Simulation summary

rock salt SrTe
functional: BEEF-vdW
c33: 71.0 GPa
c44: 15.1 GPa
c66: 15.1 GPa

Pd3Pb (#221)
functional: revPBE
volume per atom: 17.7 Å^3/atom
measured: volume 16.16 Å³/atom (diffraction)

zinc-blende CuCl (F-43m), on the r2SCAN structure
functional: HISS
calculated smallest direct band-gap energy Eg,dir: 3.12 eV
measured: band gap 3.39 eV (γ)

GdPt (Pnma)
functional: AM05
volume per atom: 21.9 Å^3/atom
measured: volume 22.25 Å³/atom (diffraction)